Calculated properties

Task: estimate the r²SCAN result for LaZnSbS [P4/nmm] (-3% biaxial strain in the (100) plane).
Answer: elastic strain energy 6.331 meV/atom and average in-plane stress (tensile positive) -1.304 GPa

Task: estimate the PBE0@PBE result for Be4 O7 Te1 [F-43m, #216] (pressurized to 12 GPa).
Answer: computed direct gap Eg,dir 4.507 eV

Q: What does SCAN give for nickel monoaluminide (NiAl) [C2/m, #12] ((010) plane strained biaxially by +2%) (remark: doubtful: the average over energy may be far from the value at the Fermi level itself, and can even change the other way)?
A: The density of states within about 0.2 eV of the Fermi energy is 0.499 states/eV per atom.

Q: What does rVV10 give for α-beryllium chloride ((100) plane strained biaxially by +1%) (remark: without LO-TO splitting)?
A: The highest optical phonon frequency at Γ is 658 cm⁻¹.

Q: What does vdW-DF-cx give for TlGaBi2 [P-4m2] (remark: doubtful)?
A: The bulk modulus K is 43 GPa.

Q: What does PBEsol give for Co1 Fe1 Mn1 Ni1 [Pmmm, #47] (constrained to the FeCoPtNi lattice) (remark: doubtful)?
A: The mean Fermi speed is 2.313 10⁵ m/s.

Q: What does PBE0 give for As1 In1 N1 Sc1 [P3m1, #156]?
A: The computed direct gap Eg,dir is 1.337 eV.

Task: estimate the GLLB-SC result for AgGaSeS [I212121].
Answer: directional harmonic mean hole mass ⟨1/mh*⟩⁻¹ 0.424 m_0

Measurements on Nb2O5 (C2/c) find a volume of 11.91 Å³/atom (diffraction).
Q: What does r²SCAN give for niobium(V) oxide (Nb2O5) [Pbam, #55]?
A: The V/N is 17.2 Å3/atom.

Q: What does SCAN give for a 2D sheet of boron phosphide (BP)?
A: The conduction band minimum below the vacuum level is 4.16 eV.

Task: estimate the PBE+D3(BJ) result for Ga1 In1 Se2 [P-3m1, #164].
Answer: bulk modulus K 28 GPa

Task: estimate the SevenNet-0 (machine-learned potential) result for Ge1 Sb1 Sc1 Se4 [I-4m2, #119].
Answer: lowest optical phonon frequency at Γ (imaginary shown as negative) -91.37 cm⁻¹

Task: estimate the PBE result for Nb1 Si2 Zr1 [Pmmm, #47] (pressurized to 7.5 GPa) (remark: without LO-TO splitting).
Answer: highest optical phonon frequency at Γ 405 cm⁻¹

Task: estimate the r²SCAN result for Cl6 Cu1 In1 Rb2 [Fm-3m, #225] ((001) plane strained biaxially by +2.4%).
Answer: V/N 26.2 Å3/atom

Q: What does PBEsol give for Bi1 Nb1 O10 Sb2 [Pm, #6] (constrained to the TaNbSb2O10 lattice)?
A: The average nearest-neighbor distance is 1.952 Å and the mean distance d_avg of the 6 nearest atoms from the Bi site is 2.089 Å.

Task: estimate the r²SCAN result for ScPb2VO6 [P4/mmm] (remark: doubtful).
Answer: density of states within about 0.2 eV of the Fermi energy 0.040 states/eV per atom

Task: estimate the PBEsol+D3(BJ)+SOC result for CuAu-ordered AlGaAs2 (-0.5% strain applied along the [100] axis).
Answer: computed band gap Eg 1.00 eV

Q: What does PBE give for IGZO (InGaZnO4) [R3m, #160] (remark: doubtful)?
A: The low-frequency dielectric constant is 11.9.

Q: What does MACE-MPA-0 (machine-learned potential) give for NbRhCoAg [Pmmm]?
A: The G_Hill is 80.14 GPa, the E_Hill is 210.8 GPa, the Poisson's ratio νH in the Hill approximation is 0.315, the longitudinal wave speed cL in a polycrystal is 5.403 km/s, the transverse wave speed cT in a polycrystalline solid is 2.806 km/s and the θD from the mean sound velocity is 380.9 K.

In the lab, SiO2 (P42/mnm) shows an optical gap of 8.75 eV (single crystal, 290 K, optical absorption threshold).
Q: What does HSE06@PBE give for silica (SiO2) [C2/c, #15]?
A: The computed direct gap Eg,dir is 7.627 eV.

Measurements on NaS (P-62m) find a formation enthalpy of -94.9 kcal/mol for Na2S2 (298 K).
Q: What does PBE give for α-NaS [P-62m]?
A: The formation enthalpy is -0.83 eV atom⁻¹.

Task: estimate the HSE06@PBE result for Ag1 F6 Ga1 K2 [Fm-3m, #225] (constrained to the K2AgInF6 lattice).
Answer: computed band gap Eg 4.33 eV

Task: estimate the PBEsol result for O9 Pb3 Ti1 Zr2 [Pm, #6] ((001) plane strained biaxially by -2%).
Answer: V/N 13.7 Å3/atom

Task: estimate the PBEsol result for B2 ScAl.
Answer: elastic stiffness constant C44 95.29 GPa and Poisson's ratio νH in the Hill approximation 0.270

Q: What does PBE give for calcite-type vanadium borate ((0001) plane strained biaxially by +1%)?
A: The computed band gap Eg is 0.00 eV.

Q: What does PBE0@PBE give for a 2D sheet of Bi4 S3 Se3?
A: The computed direct gap Eg,dir is 2.461 eV.

Task: estimate the HSE06 result for a sheet of Sb2OS2 (+2.4% uniaxial strain in its plane, at right angles to a shortest lattice vector).
Answer: computed band gap Eg 2.78 eV

Task: estimate the PET-OMAD-S (machine-learned potential) result for TiVC2 [P4/mmm].
Answer: elastic stiffness constant C44 141.2 GPa, Poisson's ratio νH in the Hill approximation 0.225, longitudinal wave speed cL in a polycrystal 9.355 km/s, transverse wave speed cT in a polycrystalline solid 5.576 km/s and θD from the mean sound velocity 875.0 K

Task: estimate the PBE result for Co4 Sc1 Ti1 [F-43m, #216] (remark: doubtful: it includes the strain energy of another functional's geometry).
Answer: formation enthalpy -0.28 eV atom⁻¹

Task: estimate the PBEsol result for In5AlN4As2 [Cm] (remark: doubtful).
Answer: G_Hill 39.90 GPa, E_Hill 105.1 GPa, Poisson's ratio νH in the Hill approximation 0.317, estimated Vickers hardness (empirical correlation) 6.025 GPa, longitudinal wave speed cL in a polycrystal 4.926 km/s and transverse wave speed cT in a polycrystalline solid 2.550 km/s

Task: estimate the PBE result for Bi1 Cu6 Ga1 [P-6m2, #187] ((0001) plane strained biaxially by +1%).
Answer: density of states within about 0.2 eV of the Fermi energy 0.305 states/eV per atom and average in-plane stress (tensile positive) 0.971 GPa

Q: What does PBEsol give for LuZr [Cm] (-2.4% uniaxial strain along [010])?
A: The V/N is 24.3 Å3/atom.